Simulation summary

Compound	Space group	Case	Functional	Remark	Formation enthalpy [eV atom⁻¹]	experiment
HfAlS2	R-3m	-	DFT-PBEsol	-	-1.03	-
Fe2Al3Sn	No. 227	-	BEEF-vdW	-	-0.03	-
Y4SeTe2	No. 166	-	MACE-MPA-0 (machine-learned potential)	-	-1.25	-
CO2	No. 64	-	DFT-HSE06	doubtful: it includes the strain energy of another functional's geometry	-1.33	-
W2CoPt2Si4	No. 156	-	DFT-r2SCAN	-	0.02	-
TiNb2AlC2	P63/mmc	-	DFT-PBEsol	-	-0.74	-
SnZn5S3TeSe2	No. 8	-	WC	doubtful: it includes the strain energy of another functional's geometry	-0.49	-
Sc3Li4Si4	Immm	-	DFT-r2SCAN	-	-0.51	-
ScRe5	No. 12	-	DFT (LDA)	doubtful: it includes the strain energy of another functional's geometry	0.07	-
CoNi2Sn8	P-1	-	DFT-HSE06	-	0.02	-
KCuSe	P63/mmc	-	DFT-HSE06	doubtful: it includes the strain energy of another functional's geometry	-0.84	-
In5Ga2P6As	R3m	-	DFT-HSE06	doubtful: it includes the strain energy of another functional's geometry	-0.35	-
NpIr2	No. 166	-	DFT (LDA)	-	-0.20	-
Ag7Cu	No. 225	-	BEEF-vdW	-	0.04	-
Mn2STe	I-42d	-	DFT-HSE06	not the ground state	-0.91	-
Cd3Pb5O8	No. 8	-	MACE-MPA-0 (machine-learned potential)	-	-1.13	-
TaZnAl2	No. 123	-	WC	-	-0.18	-
La2YBiTe2	Imm2	-	PET-OMat-S (machine-learned potential)	-	-1.34	-
Cu2CdSiO2Te2	No. 5	-	DFT-PBEsol	-	-0.70	-
UNi4Al	No. 216	-	DFT-r2SCAN	-	-0.31	-
SrAu5Zn	No. 119	-	DFT-HSE06	doubtful: it includes the strain energy of another functional's geometry	-0.41	-
Sc2MnPt9	No. 139	-	DFT-PBEsol	not the ground state	-0.79	-
Sc6O	No. 162	-	WC	doubtful: it includes the strain energy of another functional's geometry	-0.87	-
HfZr3P4	No. 187	-	vdW-DF-C09	doubtful: it includes the strain energy of another functional's geometry	-1.47	-
MnGaSn	No. 139	spins ferromagnetic	DFT-r2SCAN	doubtful	-0.09	-
Li2MoO4	Fd-3m	-	AM05	doubtful: it includes the strain energy of another functional's geometry	-2.18	Li2MoO4 (R-3): formation enthalpy = -1520 kJ/mol, or -2.251 eV/atom (298.15 K, National Bureau of Standards evaluation of thermochemical measurements)
LaCdSbS	No. 166	-	MACE-MPA-0 (machine-learned potential)	-	-1.16	-
Ti3NbFe	C2/m	-	OFR2	doubtful: it includes the strain energy of another functional's geometry	-0.11	-
Mo4AgGeC2	No. 187	-	rev-vdW-DF2	-	0.04	-
C5H5ClIN	No. 11	-	PET-OMAD-S+D3(BJ) (machine-learned potential)	-	-0.15	-
Nb3Mo5	No. 123	-	DFT-PBEsol	-	-0.12	-
KHgTlCl6	No. 149	-	r²SCAN+SOC	doubtful: it includes the strain energy of another functional's geometry	-1.13	-